DFT results

Q: What does B3LYP give for Ag<sub>2</sub>Cu<sub>2</sub>OS [Cmm2] (-2% uniaxial strain along [100])?
A: The computed band gap is 2.19 eV.

Q: What does DFT (PBE) give for Ca5Co2Hg [I4/mcm]?
A: The cell length a is 7.686 Å and the c is 14.91 Å.

Task: estimate the DFT (PBE) result for NbVCo [Amm2].
Answer: cell length a 8.088 Å, lattice parameter b 4.944 Å and c 8.381 Å

Q: What does DFT (PBE) give for ordered Ba<sub>0.5</sub>Sr<sub>0.5</sub>TiO<sub>3</sub> [P4/mmm] (+0.5% uniaxial strain along [001])?
A: The volume per atom is 12.6 Å³ per atom.

Task: estimate the DFT (PBEsol) result for ditantalum pentoxide [Cmmm] (+2% biaxial strain in the (100) plane, other dimensions held).
Answer: computed E<sub>g</sub>^dir 2.614 eV
Experiment gives unstrained Ta2O5 (Amm2) a band gap of 4.0 eV (powder, diffuse reflectance).

Task: estimate the PET-OMat-S (machine-learned potential) result for MnCoPd<sub>2</sub> [Pmmm].
Answer: formation enthalpy -0.06 eV atom⁻¹

Q: What does BLYP give for GaAl<sub>2</sub> [P-3m1] (+2.4% biaxial strain in the (0001) plane)?
A: The density of states N(E) averaged over approximately E<sub>F</sub> ± 0.2 eV is 0.393 states/eV per atom and the average electron speed at the Fermi level is 13.35 10⁵ m/s.

Q: What does HSE06@PBE give for silicon(IV) oxide [Fd-3m]?
A: The computed E<sub>g</sub>^dir is 7.149 eV.
As measured, SiO2 (P42/mnm) has an optical gap of 8.75 eV (single crystal, 290 K, optical absorption threshold).

Task: estimate the PET-OMat-S (machine-learned potential) result for ordered Na<sub>0.5</sub>Li<sub>0.5</sub>BO<sub>2</sub> [I-4] (-1.2% uniaxial strain along [110]).
Answer: energy difference ΔE with respect to the unstrained lattice 0.696 meV/atom and uniaxial stress σ (positive in tension) -2.246 GPa

Q: What does GW (G₀W₀@PBE) give for ordered In<sub>0.75</sub>Ga<sub>0.25</sub>Sb<sub>0.25</sub>P<sub>0.75</sub> [R3m]?
A: The computed band gap is 0.56 eV.

Q: What does rev-vdW-DF2 give for NbCo<sub>6</sub>Ge<sub>6</sub> [P6/mmm]?
A: The density of states N(E) averaged over approximately E<sub>F</sub> ± 0.4 eV is 0.750 states/eV per atom.

Q: What does GFN1-xTB (tight binding) give for ordered W<sub>0.25</sub>Mo<sub>0.75</sub>S<sub>1.5</sub>Se<sub>0.5</sub> [Cm] (at 6 GPa)?
A: The volume per atom is 16.5 Å³ per atom.